DFT results

Crystal  Space group  Case  Functional  Remark  Result  experimental value
WS4  Ama2  -  r2SCAN+rVV10  -  formation energy -0.1 eV per atom  -
TiMoPt2  Pmma  -  r2SCAN  -  formation energy -0.6 eV per atom  -
SnGeSi2  R32  -  r2SCAN  -  net magnetic moment 0.0 μB per atom  -
Al2ZrO5  Pbam  -  r2SCAN  -  bulk modulus 217 GPa  -
CuAlSn2  C2/m  -  r2SCAN  -  net magnetic moment 0.0 μB per atom  -
Li4NbO5  P-1  start: HSE06  G0W0 from HSE06  -  band gap by G0W0 from HSE06 2.82 eV; least direct gap within one spin by G0W0 from HSE06 2.86 eV; splitting of the conduction edge between the spins by G0W0 from HSE06 3.99 eV; splitting of the valence edge between the spins by G0W0 from HSE06 0.24 eV  -
AlTi2N3  Cmcm  -  r2SCAN  -  formation energy -1.7 eV per atom  -
HfTiSbSe6  C2/m  -  r2SCAN+rVV10  -  volume 25 Å³ per atom  -
GdY3RuI5  P1  -  r2SCAN  -  bulk modulus 20 GPa  -
MnRhBe2  Fm-3m  -  r2SCAN  -  density 6.92 g/cm³; energy above competing phases 4 meV/atom; cohesive energy 4.56 eV/atom; states at Fermi level 0.25 per eV per atom  -
BeV4O9  P4/n  -  r2SCAN+U  -  net magnetic moment 0.0 μB per atom  -
PtSb2S4  P-1  -  r2SCAN+rVV10  -  volume 24 Å³ per atom  -
FeNi2Ge3  Pnma  (120) surface  PBEsol  -  work function 4.7 eV  -
Co9Si4B2(1 1 0) surface  I-42m  -  r2SCAN  -  work function 5.0 eV  -
Tl4O(CO3)  Cm  -  r2SCAN  -  net magnetic moment 0.0 μB per atom  -
CsTl3In4Se6  C2/m  (001) surface  r2SCAN+rVV10  -  ionization potential 3.9 eV  -
L12 NiPt3  Pm-3m  -  r2SCAN  -  shear modulus 95 GPa; Young's modulus 254 GPa  -
beta-B2O3  -  compare: structure  PBEsol against the same structure  -  energy in PBEsol above the lower structure in its try's report -33 meV per atom  -
LiYZrON2  Imm2  -  r2SCAN+rVV10  -  volume 13 Å³ per atom  -
Nb2MoTe4  P4/m  -  r2SCAN+rVV10  -  formation energy -0.3 eV per atom  -
FeZrO4  P-1  -  r2SCAN+U  -  volume 11 Å³ per atom  -
Cu3VS3  P-1  -  r2SCAN+rVV10  -  volume 16 Å³ per atom  -
TiMo4Fe3  R-3m  -  r2SCAN  -  largest atomic moment 2.53 μB; magnetisation 0.56 T; size of the spin polarisation at Fermi level 26 %; lead of parallel spins over the best other order 28 meV per magnetic atom  -
FeNi2Sn3  Cmmm  -  r2SCAN  -  volume 18 Å³ per atom  -
In2SbTe2  Cm  -  r2SCAN+rVV10  -  formation energy -0.3 eV per atom  -
MoMn3C  P4/mmm  -  r2SCAN  -  formation energy 0.0 eV per atom  -
Sc3BSe6  P-1  -  r2SCAN+rVV10  -  formation energy -1.5 eV per atom  -
WMnB  Pnma  -  r2SCAN  -  bulk modulus 308 GPa  -
NiSi2O5  C2/c  -  r2SCAN+U  the magnetic order is undecided  largest atomic moment 1.71 μB; magnetisation 0.28 T; lead of parallel spins over the best other order 0.0 meV per magnetic atom  -
CuFeO(OH)2F  P1  element: Fe  r2SCAN+U+V  -  mean U by linear response in r2SCAN 5.09 eV; mean V to the ligands by linear response in r2SCAN 0.81 eV  -
GdIBr  R3m  -  r2SCAN+rVV10 fit to orders  -  magnon bandwidth by the fit to orders 74 meV; Curie-Weiss temperature by the fit to orders 719 K; mean-field Curie temperature by the fit to orders 719 K; spin-wave stiffness by the fit to orders 45 meV Å²  -
BaSO4  F-43m  -  r2SCAN  -  formation energy -2.3 eV per atom  BaSO4 (Pnma): formation enthalpy -1460 kJ/mol (high-temperature oxide melt solution calorimetry)